At the MACE-MPA-0+D3(BJ) (machine-learned potential) level, La$_2$GeI$_2$ (R$\bar{3}$m, no. 166) shows a bulk modulus K of 26 GPa.
At the PBE+D3(BJ) level, ordered AlTe$_{0.5}$Se$_{0.5}$ (R3m, no. 160) (remark: doubtful) shows an average electron effective mass of 0.40 m_e.
At the MACE-MPA-0+D3(BJ) (machine-learned potential) level, ScAuH₂F₂ (R3m) (pressurized to 1.5 GPa) shows a mean atomic volume of 12.5 Å^3/atom.
At the PBEsol level, Al2TaNbSe8 (C2/m) (on the lattice of V2TaNbSe8) shows an electronic density of states near the Fermi level (within about 0.4 eV) of 0.285 states/eV per atom.
Experimentally, LaCuO2 (R-3m) has a volume of 18.10 Å³/atom (diffraction). According to WC, 3R-LaCuO$_2$ has a mean atomic volume of 17.7 Å^3/atom.
According to rev-vdW-DF2, HfMoS$_2$Te$_2$ (P3m1, no. 156) (ε$_{biax}$ = -0.8% in the (0001) plane) has an ε$_{zz}$ (z normal to the (0001) plane) of 0.581 %.
At the PET-OMAD-S (machine-learned potential) level, Hf$_3$S$_4$Se$_2$ (P$\bar{3}$m1, no. 164) (remark: doubtful: it includes the strain energy of another functional's geometry) shows a formation energy from the elements of -1.50 eV atom⁻¹.
At the optB86b-vdW level, TaNb3C4 (P-6m2) (+0.8% biaxial strain in the (0001) plane) (remark: doubtful) shows an electronic density of states near the Fermi level (within about 0.2 eV) of 0.456 states/eV per atom.
At the Stillinger-Weber (force field) level, ordered HgS$_{0.2}$Te$_{0.8}$ (R3m, no. 160) (remark: without LO-TO splitting) shows a top zone-centre optical mode of 312 1/cm.
At the PBEsol level, La$_2$RuAlO$_6$ (P4/mmm, no. 123) (under an applied pressure of 3 GPa) shows a mean atomic volume of 11.3 Å^3/atom.
According to r2SCAN, Sc$_2$GaN$_3$ (P$\bar{3}$m1, no. 164) (ε$_{biax}$ = +2.4% in the (0001) plane) has an average electron effective mass of 0.44 m_e.
At the PBEsol level, CuAu-I ordered InGaAs2 (P-4m2) (+3% uniaxial strain along [110]) shows an a-axis lattice constant of 4.188 Å, a lattice constant c of 5.845 Å, a ρ of 5.421 g/cc, an average nearest-neighbor distance ⟨d$_{NN}$⟩ of 2.522 Å, a minimum first-shell coordination distance d$_{min}$ of Ga of 2.489 Å and a distance from Ga to its farthest first-shell neighbor of 2.489 Å.